Simulation summary

Calculations on In₂GaPAs₂ (Cm, #8) with DFT (PBEsol) yield an elastic Debye temperature of 280.6 K.
With DFT (PBEsol), we obtain for zirconium(III) nitride (ZrN) (P6₃/mmc, #194) an elastic Debye temperature of 669.3 K. As measured, ZrN (B1, Fm-3m) has a Debye temperature of 515 K (calorimetric, computed per mole of metal atoms, not per mole of all atoms, low-temperature specific heat).
Calculations on Ti (P6/mmm) with DFT (PBEsol) yield an elastic Debye temperature of 475.2 K. As measured, Ti (hcp, P63/mmc) has a Debye temperature of 430 K.
With PET-OMat-S+D3(BJ) (machine-learned potential), we obtain for Ga₂PAs (Cm, #8) an elastic Debye temperature of 362.8 K.
Calculations on ScAuZn (Cmcm, #63) with DFT (PBEsol) yield an elastic Debye temperature of 262.0 K.
With r2SCAN meta-GGA, we obtain for NbTaSi₂ (P4/mmm, #123) (at the lattice parameters of HfTaSi₂) an elastic Debye temperature of 373.5 K.
With GFN1-xTB (tight binding), we obtain for Sn2GeSi5 (Pm) an elastic Debye temperature of 316.7 K.
Calculations on HfO2 (Pca21) with DFT (PBEsol) yield an elastic Debye temperature of 498.7 K. In experiments on HfO2 (P21/c), the Debye temperature is 484 K (polycrystal, from elastic constants, from sonic-resonance elastic moduli).
With MACE-MPA-0 (machine-learned potential), we obtain for GeSi5C5Sn (Cm) an elastic Debye temperature of 604.9 K.
Calculations on bct indium metal with PBE+D3(BJ) yield an elastic Debye temperature of 89.31 K. When it is measured, the Debye temperature is 109 K (tetragonal).
With DFT (PBE), we obtain for Sc₂InAlN₄ (C2/m, #12) an elastic Debye temperature of 692.1 K.
Calculations on KTlCl₂ (P3̄m1, #164) with DFT (PBEsol) yield an elastic Debye temperature of 147.9 K.
Calculations on CaHgOS (P63mc) with DFT (PBEsol) yield an elastic Debye temperature of 226.6 K.
Calculations on barium zirconium trisulfide (BaZrS₃) (Pnma, #62) (at the lattice parameters of BaZrSe₃) with r2SCAN meta-GGA yield an elastic Debye temperature of 251.2 K.
Calculations on LiIn₃As₂Se₂ (P4̄m2, #115) with DFT (PBEsol) yield an elastic Debye temperature of 215.7 K.
With r²SCAN+rVV10, we obtain for ZrSi3O8 (Cmmm) an elastic Debye temperature of 940.9 K.
Calculations on Si₃GeSn₂ (Imm2, #44) with GFN1-xTB (tight binding) yield an elastic Debye temperature of 272.2 K.
Calculations on ScCuOS (Pmm2) with DFT (PBE) yield an elastic Debye temperature of 444.5 K.
Calculations on fcc cobalt metal with DFT (PBEsol) yield an elastic Debye temperature of 541.8 K. Experimentally, it has a Debye temperature of 410 K (cubic).
Calculations on ZrTiN₂ (P4/mmm, #123) with DFT (PBEsol) yield an elastic Debye temperature of 775.2 K.
Calculations on HfTiN2 (P4/mmm) with DFT (PBE) yield an elastic Debye temperature of 626.9 K.
Calculations on SiGe (P6₃/mmc, #194) with MACE-MPA-0 (machine-learned potential) yield an elastic Debye temperature of 276.6 K.
With r2SCAN meta-GGA, we obtain for PdAl (R3̄m, #166) an elastic Debye temperature of 378.2 K.
Calculations on Al₄P₃Sb (Amm2, #38) with MACE-MPA-0 (machine-learned potential) yield an elastic Debye temperature of 420.9 K.
Calculations on gold dialuminide (AuAl₂) (Fm3̄m, #225) (at the lattice parameters of AuIn₂) with DFT (PBEsol) yield an elastic Debye temperature of 220.8 K. When unstrained AuAl2 (CaF2 type, Fm-3m) is measured, the Debye temperature is 297 K (calorimetric, from 1.4-4.2 K heat capacity, low-temperature calorimetry).
With MACE-MPA-0 (machine-learned potential), we obtain for NbP₄ (P4/mmm, #123) an elastic Debye temperature of 503.4 K.
Calculations on hcp Al (P63/mmc) with DFT (PBE) yield an elastic Debye temperature of 364.1 K. Experimentally, Al (phase not stated) has a Debye temperature of 398 K (19 to 773 K, calorimetric, fit over the temperature range).
With DFT (PBEsol), we obtain for Zn₆SSe₅ (R3, #146) an elastic Debye temperature of 281.7 K.
Calculations on Zr₂CO (P4/mmm, #123) with r2SCAN meta-GGA yield an elastic Debye temperature of 636.1 K.
Calculations on manganese monosulfide (MnS) (Cmc2₁, #36) with r2SCAN meta-GGA yield an elastic Debye temperature of 274.5 K. Measurements on MnS (Fm-3m) find a Debye temperature of 318 K (diffraction, neutral-atom scattering factors, X-ray Debye-Waller factors).
Calculations on face-centered cubic elemental magnesium with PET-OMat-S (machine-learned potential) yield an elastic Debye temperature of 307.0 K. In experiments on Mg (P63/mmc), the Debye temperature is 405 K (0 K, calorimetric, low-temperature heat capacity).
Calculations on In₂AlP₃ (P3m1, #156) with DFT (PBEsol) yield an elastic Debye temperature of 342.2 K.